Simulation summary

r2SCAN meta-GGA predicts that neutral Va_Zn in MgPdZn2 (I4/mmm) (Zn-rich conditions) has a formation energy of 0.83 eV.
r2SCAN, against HSE06's band edges predicts that Zn on Y's site in Gd2S3-type Y2O3 (Pnma) has a donor energy level below the bottom of the conduction band of 3.22 eV, an acceptor CTL w.r.t. VBM of 1.19 eV and an ionisation energy of the defect's deepest level with respect to the closer band edge of 1.19 eV.
r2SCAN+U gives Sr4Mg3BeCo4(PO4)8 (P1) a V/N of 11.7 Å³/atom.
r2SCAN meta-GGA predicts that Sn(PO4)F (Pnma) has a V/N of 12.8 Å³/atom.
r2SCAN meta-GGA gives Gd5Y3O12 (I2_12_12_1) an elongation of the Wulff polyhedron of 1, an equilibrium crystal shape (ECS) flatness of 1, a Wulff area fraction of the main facet family of 99 %, a mean specific surface energy of the Wulff polyhedron of 1.032 J m-2, a formation energy of a 5 nm nanoparticle of -3.636 eV atom⁻¹ and a Wulff shape sphericity Ψ of 0.85.
r2SCAN meta-GGA gives a ZrNi4Ge2(100) slab (P4_2/mnm) (spin polarisation off) a surface energy of 2.07 J m-2.
an optimally tuned hybrid (PBE-based) gives tetragonal AIS an optimally tuned α_SR of 27.0 % and a second central moment of the Wannier function used in the tuning procedure of 2.21 Å².
r2SCAN meta-GGA gives Ba3ZnSb2O9 (P63/mmc) an electronic contribution to the dielectric constant from r2SCAN of 3.96.
r2SCAN meta-GGA gives the (010) surface of Ca5Rh14B10 (Fmmm) a vacuum work function of 3.81 eV.
r2SCAN meta-GGA gives Hg2TeO5 (Pna2_1) a formation energy per atom of -0.76 eV atom⁻¹.
r2SCAN+rVV10 gives a Hf6Cu7Zn16(331) slab (Fm-3m) a surface energy of 2.04 J m-2.
GGA-PBEsol gives chalcopyrite CuBSe2 a bulk modulus K of 102 GPa.
r2SCAN+rVV10 gives neutral Va_Cu in AgCuZnSnTe4 (I-4) a change in total supercell magnetisation on introducing a vacancy of 0.00 Bohr magnetons.
r2SCAN+rVV10 gives SrPtIn4 (Cmcm) a density of 8.50 g/cm^3, an E_hull (compound itself excluded from the hull) of -9 meV per atom, an E_coh per atom of 3.72 eV atom⁻¹ and an electronic DOS g(E_F) of 0.32 per eV per atom.
r2SCAN+rVV10 predicts that a MgAu2Ga(10-13) slab (P6_3/mmc) has a vacuum work function of 4.42 eV.
r2SCAN meta-GGA gives Fe6CoGe (I4/mmm) a formation energy per atom of -0.07 eV atom⁻¹.
HSE06 hybrid DFT predicts that Cu2ZnSnTe3Se (P1) has a V/N of 27.6 Å³/atom.
HSE06 hybrid DFT predicts that YAB (yttrium aluminum borate) (R32) has a computed bandgap of 7.37 eV. Measurements on YAl3(BO3)4 (R32) find an optical gap of 7.29 eV (vacuum-ultraviolet transmission cutoff).
the study of doping limits (r2SCAN+rVV10, against HSE06's band edges) predicts that Ga4SnSb2Se (I-42m) has a depth of the n-type pinning level below the bottom of the conduction band of 0.41 eV and a p-type Fermi level limit above E_v of 0.15 eV.
r2SCAN meta-GGA gives Au at infinite dilution in Ta4Nb2C5 (C2/m) a solution energy of Au relative to its pure element of 3.53 eV, a solution energy of Au at the solubility limit of 3.53 eV and a ΔV per Au atom of 6.3 Å^3.
the study of adsorption in HSE06+D4 (starting from r2SCAN's structures) gives a double perovskite Ba2NiMoO6(111) slab (Fm-3m) an E_ads of H2O (HSE06+D4) of -0.70 eV.
r2SCAN meta-GGA gives ZrNbCo4 (F-43m) a modulus of rigidity (G) of 70 GPa and an elastic modulus of 186 GPa.
r2SCAN meta-GGA gives MnNi3Ge2 (P2_1/m) a maximum local moment m_max of 3.62 Bohr magnetons, a magnetic polarization J of 0.00 T, an absolute spin polarisation at the Fermi level of 0.00 % and a min(E_non-FM) − E_FM of -9 meV per magnetic atom.
HSE06+D3 predicts that CuAlP2Se6 (R3) has a total magnetic moment per atom of 0.00 μ_B/atom.